First-principles data

crystal, space group, system, functional, remark, result, experiment
PdAuAgIn, Pmmm, on the lattice of PdAuCuIn, TPSS, -, electronic density of states near the Fermi level (within about 0.2 eV) 0.360 states/eV per atom; avg. Fermi velocity v_F 7.926 10⁵ m/s, -
Mo2SiGe, Amm2, -, LAK, -, electronic density of states near the Fermi level (within about 0.2 eV) 0.517 states/eV per atom, -
monoclinic AgIn₂NiBiSb, C2, at 8 GPa, DFT-r2SCAN, -, electronic density of states near the Fermi level (within about 0.2 eV) 0.422 states/eV per atom, -
Zr2GaN, P63/mmc, -, DFT-PBEsol, -, electronic density of states near the Fermi level (within about 0.2 eV) 0.325 states/eV per atom; isotropic shear modulus μ (Hill approximation) 96.51 GPa; Young's modulus (Voigt–Reuss–Hill average) 240.5 GPa; C11 280.3 GPa; C12 93.39 GPa; C13 104.8 GPa, -
orthorhombic TiIrCu, Cmcm, -, DFT-HSE06, -, electronic density of states near the Fermi level (within about 0.2 eV) 0.192 states/eV per atom, -
rhombohedral CoPt, R3̄m, -, PBEsol+SOC, -, electronic density of states near the Fermi level (within about 0.2 eV) 1.032 states/eV per atom; largest local spin magnetic moment μ_spin 1.811 Bohr magnetons; magnitude of the largest atomic orbital magnetic moment 0.095 Bohr magnetons, "CoPt (P4/mmm): ordered moment 1.7 μB (powder, for Co, neutron diffraction)"
MgSn2Bi2, Cmc21, on the lattice of MgSn2Sb2, vdW-DF3-opt2, -, electronic density of states near the Fermi level (within about 0.2 eV) 0.350 states/eV per atom, -
ZrAuIn, P63mc, -, DFT-r2SCAN, -, "electronic density of states near the Fermi level (within about 0.2 eV) 0.272 states/eV per atom; intraband plasma frequency ω_p (isotropic average) 1.989 eV; free-carrier plasma energy in the ab plane 2.147 eV; intraband plasma energy for polarisation parallel to the c axis 1.629 eV; ρ × λ (directional average) 46.31 10⁻¹⁶ Ω m²; bulk resistivity × MFP, basal plane 45.61 10⁻¹⁶ Ω m²", -
tetragonal Co₂HfGa, P4/mmm, +1.5% biaxial strain in the (001) plane, LAK, -, electronic density of states near the Fermi level (within about 0.2 eV) 0.752 states/eV per atom; avg. Fermi velocity v_F 2.703 10⁵ m/s, -
orthorhombic HgSnSe, Cmme, -1% biaxial strain in the (001) plane, DFT (LDA), -, electronic density of states near the Fermi level (within about 0.2 eV) 0.151 states/eV per atom; energy relative to the unstrained structure 2.242 meV/atom; half-trace of the in-plane stress tensor (compression negative) -1.472 GPa, -
tetragonal SnGe₄C, I4̄m2, at 2 GPa, DFT (LDA), -, electronic density of states near the Fermi level (within about 0.2 eV) 0.153 states/eV per atom, -
YTi2InC, P4/mmm, -, DFT (LDA), -, electronic density of states near the Fermi level (within about 0.2 eV) 0.809 states/eV per atom, -
orthorhombic AgInSn₂, Pmm2, -, DFT-HSE06, doubtful: it relaxed to a cell whose proportions differ from the given one's by over 8%, electronic density of states near the Fermi level (within about 0.2 eV) 0.360 states/eV per atom; avg. Fermi velocity v_F 9.500 10⁵ m/s, -
orthorhombic WAg₂Cu, Pmmm, -, optB88-vdW, -, electronic density of states near the Fermi level (within about 0.2 eV) 0.629 states/eV per atom; avg. Fermi velocity v_F 3.821 10⁵ m/s, -
BaRh2As2, I4/mmm, on the lattice of BaRh2P2, TM, -, electronic density of states near the Fermi level (within about 0.2 eV) 0.517 states/eV per atom, -
D022 TaAl₃, -, +2.25% shear strain between [100] and [001], DFT-PBEsol, -, electronic density of states near the Fermi level (within about 0.2 eV) 0.169 states/eV per atom; avg. Fermi velocity v_F 3.270 10⁵ m/s; energy relative to the unstrained structure 2.706 meV/atom; σ_shear 2.474 GPa, -
Hf2Ga, I4/mcm, -, OFR2, -, electronic density of states near the Fermi level (within about 0.2 eV) 0.912 states/eV per atom, -
delta-Pd2Al3, P-3m1, -, HISS, -, electronic density of states near the Fermi level (within about 0.2 eV) 0.197 states/eV per atom, -
orthorhombic Ta₂HfW₅, Pmm2, -, DFT-PBEsol, -, electronic density of states near the Fermi level (within about 0.2 eV) 0.882 states/eV per atom; isotropic shear modulus μ (Hill approximation) 78.77 GPa; Young's modulus (Voigt–Reuss–Hill average) 214.1 GPa; Poisson's ratio (Hill) 0.359; polycrystalline P-wave velocity 4.467 km s⁻¹; shear sound speed (polycrystalline) 2.096 km s⁻¹, -
La3In2, I4/mmm, -, DFT (LDA), -, electronic density of states near the Fermi level (within about 0.2 eV) 1.219 states/eV per atom, -
tetragonal CuO, P4₂/mmc, +2.4% uniaxial strain along [001], DFT-PBEsol, -, electronic density of states near the Fermi level (within about 0.2 eV) 0.561 states/eV per atom; avg. Fermi velocity v_F 2.990 10⁵ m/s; intraband plasma frequency ω_p (isotropic average) 3.672 eV; free-carrier plasma energy in the ab plane 3.043 eV; intraband plasma energy for polarisation parallel to the c axis 4.684 eV; ρ × λ (directional average) 11.83 10⁻¹⁶ Ω m², -
MoW3, Immm, on the lattice of TaW3, DFT-HSE06, -, electronic density of states near the Fermi level (within about 0.2 eV) 0.345 states/eV per atom; avg. Fermi velocity v_F 8.318 10⁵ m/s, -
HfTiMoAu, P4mm, -, DFT (LDA), doubtful, electronic density of states near the Fermi level (within about 0.2 eV) 0.740 states/eV per atom, -
3C-BaCrO₃, -, -, r2SCAN-L, not the ground state, electronic density of states near the Fermi level (within about 0.2 eV) 0.724 states/eV per atom; spin polarisation in the vicinity of the Fermi level 100 %; largest local spin magnetic moment μ_spin 1.966 Bohr magnetons, -